First-principles data

Q: What does optB88-vdW give for a neutral vacant Ni site (Va_{Ni}) in CaNi3O4 [Pm-3n] (32-site supercell, all Δμ = 0 relative to the elemental phases) (remark: doubtful: it includes the strain energy of another functional's geometry)?
A: The formation energy E_f is 2.0 eV.

Q: What does DFT-r2SCAN give for a neutral vacant Zn site (Va_{Zn}) (site 1 of 2) in Cd2Hg3Zn2Te7 [Cm] (42-site supercell, all Δμ = 0 relative to the elemental phases)?
A: The formation energy E_f is 2.4 eV.

Q: What does r²SCAN+rVV10 give for a Mn atom occupying a Ni lattice site (Mn_{Ni}) in LaSc2Ni [P4/mmm] (site fraction 1/8)?
A: The energy of substitution is 1.5 eV.

Q: What does DFT-HSE06 give for ordered Mg0.25Cd0.75Se [P-43m]?
A: The polycrystalline longitudinal elastic wave velocity v_l is 3.826 km/s, the v_t (polycrystal) is 1.836 km/s and the Debye temperature from elastic constants is 201.7 K.

In experiments on Mg3La (Fm-3m), the volume is 26.29 Å³/atom (diffraction).
Q: What does DFT-PBEsol give for Mg3La [P63/mmc]?
A: The average volume per atom is 27 Å³/atom.

Q: What does r²SCAN+D3(BJ) give for the ordered Sn0.5Ge0.5O2 (100) surface [I41md] (thickness t = 9.8 Å) (remark: doubtful: the cell isn't fully relaxed)?
A: The γ_surf is 1.4 J m-2.

Q: What does DFT-r2SCAN give for Ba8N4BrClI2 [P2/m]?
A: The average volume per atom is 30 Å³/atom.

Q: What does WC give for Si6CGe5 [C2] (remark: doubtful: it includes the strain energy of another functional's geometry)?
A: The ΔE_f is 0.1 eV/atom.

Q: What does DFT-HSE06 give for the YIr3 (100) surface [C2/m] (thickness t = 4.3 Å) (remark: doubtful: it includes the strain energy of another functional's geometry)?
A: The γ_surf is 2.2 J m-2.

Task: estimate the DFT-r2SCAN result for Nb4NiP [P4/mcc].
Answer: ΔE_f -0.5 eV/atom

Q: What does B3PW91 give for a neutral native Cd interstitial (Cd_{i}) in MgCd7S4Se4 [P1] (periodic cell with 32 atoms) (remark: doubtful: the run may have ended in a false, metastable or unconverged electronic or spin state)?
A: The computed width of the largest electronic gap close to E_F is 1.075 eV and the computed E_gap (HOMO-LUMO) is 0.000 eV.

Task: estimate the DFT-HSE06 result for the CaCuPtGe2 (100) surface [I-4m2] (thickness t = 4.2 Å).
Answer: computed bandgap energy 0.0 eV

Q: What does DFT-r2SCAN give for the (10-10) surface of ScPtNiGa [P63mc] (10.8 Å film)?
A: The D(E) averaged from about 0.2 eV below to about 0.2 eV above E_F is 0.523 states/eV per atom.

Task: estimate the r²SCAN+SOC result for NbPd2Al3 [P4/mmm].
Answer: computed bandgap energy 0.0 eV

Q: What does DFT-HSE06 give for CdHgMg2SSe3 [Cm]?
A: The average distance d_avg from Cd to the 4 nearest atoms is 2.618 Å and the average distance d_avg from Hg to the 4 nearest atoms is 2.632 Å.

Q: What does DFT-PBEsol give for the (100) surface of MgZn4Se5 [I-4] (9.0 Å film)?
A: The conduction band minimum below the vacuum level is 4.4 eV.

Q: What does DFT-r2SCAN give for a Mn atom occupying an Ir lattice site (Mn_{Ir}) in IrNi2Zn4 [I4/mmm] (site fraction 1/4)?
A: The D(E) averaged from about 0.4 eV below to about 0.4 eV above E_F is 0.387 states/eV per atom, the spin polarisation of the electronic states near the Fermi level is -12.13 %, the total magnetic moment per cell is 3.584 Bohr magnetons and the largest local spin magnetic moment μ_spin is 3.474 Bohr magnetons.

Task: estimate the DFT (LDA) result for the Y6CSe3S2 (010) surface [C2/m] (thickness t = 5.8 Å).
Answer: electron work function 3.2 eV

Task: estimate the DFT (LDA) result for Ag2In6Sn [Cm].
Answer: D(E) averaged from about 0.4 eV below to about 0.4 eV above E_F 0.410 states/eV per atom

Q: What does HISS give for a Sn atom occupying an Al lattice site (Sn_{Al}) in β-Mn-type Mo3Al2C (site fraction 1/16) (remark: doubtful: the cells may differ in a second way, such as a distortion that only some of them made, so their differences needn't come from the stated change)?
A: The D(E) averaged from about 0.4 eV below to about 0.4 eV above E_F is 0.410 states/eV per atom.

Q: What does DFT-PBEsol give for Hg substituting for Cd in CsCdBiBr6 [P312] (1 in 6)?
A: The computed width of the largest electronic gap close to E_F is 2.807 eV and the computed E_gap (HOMO-LUMO) is 2.807 eV.

Task: estimate the PET-OMat-S (machine-learned potential) result for BeHg3Te3S [Pm].
Answer: highest zone-center phonon frequency of the computed cell 472.8 1/cm and E_mix (ref. BeHg3Te4 and BeHg3S4, both Amm2) 19.68 meV atom⁻¹

Task: estimate the DFT-HSE06 result for a Se atom occupying a P lattice site (Se_{P}) (3-fold site) in VNiP [P-62m] (site fraction 1/9).
Answer: energy of substitution 1.8 eV

Task: estimate the HISS result for Au substituting for Pd (14-fold site) in Mg2Pd5P2 [P4/mmm] (1 in 20).
Answer: D(E) averaged from about 0.4 eV below to about 0.4 eV above E_F 0.172 states/eV per atom